DFT results

Formula & Space group & System & experimental value & Theory & Remark & Volume [Å³ per atom] \\
\hline
Cu2Se & Pn-3m & at 1.5 GPa & Cu2Se (F-43m) at ambient pressure: volume 16.60 Å³/atom (diffraction) & PBEsol+D3 & - & 22.0 \\
rhombohedral GaAl₃O₆ & R3̄, No. 148 & R3̄ atomic arrangement with 50% mixed pairs & - & MACE-MPA-0 (machine-learned potential) & - & 9.0 \\
tetragonal ScBa₂NbO₆ & P4/mmm, No. 123 & -1.6% (001) biaxial strain & - & DFT-LDA & - & 13.3 \\
Ag3Sb & Pm-3m & at 15 GPa & Ag3Sb (Pmm2) at ambient pressure: volume 18.69 Å³/atom (diffraction) & PET-OMat-S (machine-learned potential) & - & 17.2 \\
tetragonal GeBiSbSe₄ & I4̄m2, No. 119 & - & - & DFT (PBE) & - & 27.4 \\
trigonal WMoS₂Se₂ & P3̄m1, No. 164 & uniaxial [11̄00] strain of -0.5% & - & PET-MAD-S 1.6+D3(BJ) (machine-learned potential) & - & 19.2 \\
monoclinic YAlGa₂N₄ & Cm, No. 8 & - & - & PET-OMAD-S (machine-learned potential) & - & 10.4 \\
rhombohedral NiAgAl₂ & R3m, No. 160 & - & - & EAM (force field) & doubtful: it relaxed to a cell whose proportions differ from the given one's by over 8% & 15.5 \\
BaSrTi2O6 & P4/mmm & +0.8% uniaxial strain along [001] & - & AM05 & - & 12.3 \\
CaCuO2 & P4/mmm & -1.5% biaxial strain in the (100) plane & - & PET-MAD-S 1.6 (machine-learned potential) & - & 11.4 \\
orthorhombic FeNi₃B₂ & Fmm2, No. 42 & +0.75% (100) biaxial strain & - & DFT (PBE) & - & 8.9 \\
trigonal Ga₈Se₅S₃ & P3m1, No. 156 & -3% (0001) biaxial strain & - & MACE-MPA-0+D3(BJ) (machine-learned potential) & - & 22.6 \\
ZrTi3Se8 & Cmmm & - & - & GFN1-xTB (tight binding) & doubtful: it relaxed to a cell whose proportions differ from the given one's by over 8% & 22.2 \\
hexagonal Y₂MnCoO₆ & P6̄m2, No. 187 & -2% (112̄0) biaxial strain & - & DFT (PBEsol) & not the ground state; doubtful: the cells may differ in a second way, such as a distortion that only some of them made, so their differences needn't come from the stated change & 11.9 \\
trigonal CuGaOTe & P3m1, No. 156 & - & - & MACE-MPA-0 (machine-learned potential) & - & 19.3 \\
rhombohedral Al₂PSb & R3m, No. 160 & - & - & r2SCAN meta-GGA & - & 24.8 \\